Task: estimate the PBEsol result for Si (remark: without LO-TO splitting).
Answer: highest zone-center phonon frequency 508 cm-1
In experiments on it, the highest zone-centre phonon is 520 cm⁻¹ (diamond cubic, single crystal, micro-Raman).

Task: estimate the r2SCAN result for CdCSe3 (R-3c).
Answer: volume 23.6 Å³/atom

Q: What does PBE give for Ba4Se3O (Pm-3m)?
A: The mean electron effective mass is 0.43 m_e.

Task: estimate the PBEsol result for RuPdSi2 (P4/mmm).
Answer: volume 13.1 Å³/atom

Task: estimate the PBEsol result for LaIrSi3 (I4mm) (-2% isotropic strain within the (001) plane).
Answer: volume 17.3 Å³/atom
In experiments on unstrained LaIrSi3 (I4mm), the volume is 17.99 Å³/atom (diffraction).

Q: What does PW91 give for AuCu3-type YIn3 (at a pressure of 2 GPa) (remark: doubtful)?
A: The mean Fermi velocity is 7.081 10⁵ m/s.

Q: What does PBEsol give for TiZrC2 (I41/amd)?
A: The bulk modulus is 245 GPa.

Q: What does r2SCAN give for WSiN2 (P3m1)?
A: The formation energy is -0.68 eV/atom.

Q: What does PET-MAD-S 1.6 (machine-learned potential) give for Ba2CuO2Cl (R-3m) (uniaxial strain ∥ [0001]: +0.5%)?
A: The energy relative to the unstrained cell is 0.090 meV/atom and the uniaxial stress, positive in tension is 0.228 GPa.

Q: What does PBEsol give for GaP (+1.6% isotropic strain within the (001) plane)?
A: The bulk modulus is 79 GPa.
Experiment gives unstrained GaP (F-43m) a bulk modulus of 88.7 GPa.

Task: estimate the LDA (VWN) result for SrPb (P4/mmm) (remark: doubtful: it includes the strain energy of another functional's geometry).
Answer: energy of mixing from Sr and Pb in the Fm-3m structure -627.3 meV/atom

Task: estimate the LDA result for alpha-BeSO4 (+2% isotropic strain within the (001) plane).
Answer: volume 11.6 Å³/atom
In the lab, unstrained BeSO4 (I-4) shows a volume of 11.59 Å³/atom (diffraction).